Computed values

B<sub>3</sub>NAs<sub>2</sub> [Imm2] / GFN1-xTB (tight binding) / calculated smallest direct gap 1.571 eV
SrZnSi2O6 [C2/c], on the lattice of CaZnSi2O6 / HSE06@PBE / calculated smallest direct gap 6.516 eV
NaRbCO<sub>3</sub> [P3m1], under uniaxial strain of -1.5% in the [0001] direction / HSE06@PBE / calculated smallest direct gap 4.774 eV
ZnSeO<sub>4</sub> [Pnma] / mBJ / calculated smallest direct gap 4.360 eV
In4GaAlN6 [Cm] / HSE06@PBE / calculated smallest direct gap 1.357 eV
ZnCdO<sub>2</sub> [P3m1], +1.5% (0001) biaxial strain / HSEsol / calculated smallest direct gap 1.350 eV
Hf3ZrO8 [Pmm2] / HSE06@PBE / calculated smallest direct gap 6.512 eV
WSe<sub>3</sub> [P4/ncc], -1% (001) biaxial strain / GFN1-xTB (tight binding) (remark: doubtful: it relaxed to a cell whose proportions differ from the given one's by over 8%) / calculated smallest direct gap 0.454 eV
Hf<sub>2</sub>PbBaO<sub>6</sub> [P4/mmm], P = 5 GPa / HSE06@PBE / calculated smallest direct gap 5.080 eV
Al<sub>3</sub>GaAs<sub>4</sub> [Amm2], +2.4% (100) biaxial strain, out-of-plane dimension fixed / HSE06@PBE / calculated smallest direct gap 1.542 eV [lab value: unstrained Ga0.25Al0.75As (alloy, F-43m): smallest direct gap 2.42 eV (300 K, Schottky barrier photoresponse)]
Sc4InAlN6 [C2/m], +1% uniaxial strain along [001] / PBE0 / calculated smallest direct gap 2.893 eV
NbTaK<sub>2</sub>O<sub>6</sub> [Pm] / PBE0@PBE / calculated smallest direct gap 4.716 eV
orthorhombic MgGeN<sub>2</sub> [Pna2<sub>1</sub>], -2.25% (001) biaxial strain / PBEsol / calculated smallest direct gap 2.769 eV [lab value: MgGeN2 (Pna21): band gap 4.28 eV (film, optical transmittance)]
InSc<sub>3</sub>N<sub>4</sub> [Pm-3m], -2.4% (001) biaxial strain / PBE / calculated smallest direct gap 0.650 eV
ZrSSe [P3m1], under uniaxial strain of +2.4% in the [11-20] direction / HSE06 / calculated smallest direct gap 1.822 eV
HfPtS4 [P2/m], -4.5% uniaxial strain along [001] / GW (G0W0@PBE) / calculated smallest direct gap 1.549 eV
rock-salt CsBr [Fm-3m] / HSE06@PBE / calculated smallest direct gap 5.573 eV [lab value: CsBr (Pm-3m): band gap 7.3 eV]
WSSe [Cm], +1.6% biaxial strain in the (100) plane / HSE06@PBE / calculated smallest direct gap 1.684 eV [lab value: WSSe (alloy, P63/mmc): optical gap 1.77 eV (1 layer, micro-photoluminescence peak)]
NbTaLi<sub>2</sub>O<sub>6</sub> [R-3] / PBEsol / calculated smallest direct gap 2.842 eV
BiSbSe<sub>3</sub>, nanosheet / HSEsol / calculated smallest direct gap 1.449 eV
zinc-blende GaAs [F-43m] / PBEsol (remark: doubtful: the gap is so narrow that the bands may be crossed or inverted) / calculated smallest direct gap 0.073 eV [lab value: band gap 1.43 eV (zincblende)]
rutile TiO<sub>2</sub> [P4<sub>2</sub>/mnm] / PBEsol / calculated smallest direct gap 1.801 eV [lab value: smallest direct gap 3.2 eV (rutile)]
rhombohedral NbKO<sub>3</sub> [R3m], uniaxial ε_[11-20] = +2%, ε<sub>⊥</sub> = 0 / mBJ / calculated smallest direct gap 3.891 eV
rutile-type SiO<sub>2</sub>, uniaxial ε_[110] = -3.6%, ε<sub>⊥</sub> = 0 / GW (G0W0@LDA) / calculated smallest direct gap 8.529 eV [lab value: unstrained SiO2 (P42/mnm): optical gap 8.75 eV (single crystal, 290 K, optical absorption threshold)]